Simulation summary

[r2SCAN+rVV10] ZnNiSr2 (R3m, no. 160): net magnetization = 0.00 μB/atom
[r2SCANh] wurtzite AlN (P6_3mc, no. 186): E_f = -1.66 eV per atom [lab value: formation enthalpy -76.1 kcal/mol, or -1.65 eV/atom (298 K, dissociation pressure)]
[optB86b-vdW] MoPt17O36 (P-3m1, no. 164) (remark: the magnetic order is undecided): net magnetization = 0.04 μB/atom
[r2SCAN+rVV10] SnK2Se3 (P-1, no. 2): density ρ = 3.69 g cm⁻³, E_hull (compound itself excluded from the hull) = 8 meV/atom, cohesive energy = 3.28 eV per atom [lab value: density 3.53 g/cm³ (triclinic, single crystal, calculated from X-ray cell)]
[r2SCAN+rVV10] PbTb5Te4 (I4/m): density ρ = 8.51 g cm⁻³, E_hull (compound itself excluded from the hull) = 7 meV/atom, DOS(EF) = 0.41 per eV per atom
[r2SCAN+rVV10] HgMg3S4 (I-42m, no. 121): compression modulus = 61 GPa
[DFT-r2SCAN] Ni12Mn3As (111) surface (Im-3m, no. 229): surface energy per unit area = 1.97 J m⁻²
[DFT-r2SCAN] CoFeB (130) surface (Fmmm, no. 69): vacuum work function = 4.81 eV
[DFT-r2SCAN] AlCo28 (I-43m, no. 217), F_i defect: binding energy of a single interstitial F atom = -0.10 eV, relaxation volume of one F interstitial = 12.1 Å^3, M_tot(host cell + one F atom) − M_tot(host cell) = 0.35 μ_B
[r2SCAN+rVV10] MnZn3S4 (P3m1, no. 156): highest magnetic moment on any atom = 4.08 μ_B, magnetization = 0.00 T, magnetic energy difference ΔE = E_other − EFM (lowest-energy other order) = -145 meV per magnetic atom
[r2SCAN+rVV10] Li5SbO5 (C2/m, no. 12): compression modulus = 105 GPa
[DFT-r2SCAN] Ca3ZrSi2O9 (P21/c): average volume per atom = 13.0 A^3/atom [lab value: volume 13.05 Å³/atom (diffraction)]
[DFT-r2SCAN] orthorhombic MgGeN2 (Pna21), (010) surface: surface energy per unit area = 1.87 J m⁻²
[r2SCAN+rVV10] TaK3Se4 (I-43m, no. 217): E_f = -1.30 eV per atom
[DFT-r2SCAN] WFeNdNaO6 (001) surface (P2_1, no. 4) (remark: 4f levels left out): valence band maximum below the vacuum level = 2.75 eV
[r2SCAN+rVV10] Sc3SeS2 (C2/m): average volume per atom = 18.4 A^3/atom
[DFT-r2SCAN] CoV8 (I4/mmm, no. 139): net magnetization = 0.05 μB/atom
[DFT-r2SCAN] reidite (ZrSiO4): density ρ = 5.15 g cm⁻³, E_hull (compound itself excluded from the hull) = 69 meV/atom, cohesive energy = 6.95 eV per atom [lab value: density 5.19 g/cm³ (scheelite type)]
[DFT-r2SCAN] NpAl2Ge (P4/mmm): highest magnetic moment on any atom = 3.39 μ_B, magnetization = 0.00 T, magnitude of the spin polarisation P at the Fermi energy = 0.00 %, magnetic energy difference ΔE = E_other − EFM (lowest-energy other order) = -142 meV per magnetic atom
[DFT-r2SCAN] Rh2CaSi (010) surface (Pnma, no. 62): surface energy per unit area = 1.30 J m⁻²
[RPBE] SnHf3N2 (10-10) surface (P6_3/mmc, no. 194) (remark: on (10−10), next to Hf): final-state energy EFS for N2 dissociation (adjacent fragments, RPBE) = -0.55 eV
[r2SCAN+rVV10] Sc5Ge3 (P63/mcm), (10-12) surface: surface energy per unit area = 1.54 J m⁻²
[the RPA on a reaction (on r2SCAN's orbitals)] VZrSi (P4/nmm, no. 129), reaction: uptake_O2: RPA energy released on O2 uptake = 10.09 eV per molecule
[r2SCAN+rVV10] InZn2PN4 (Pmn2_1, no. 31): net magnetization = 0.00 μB/atom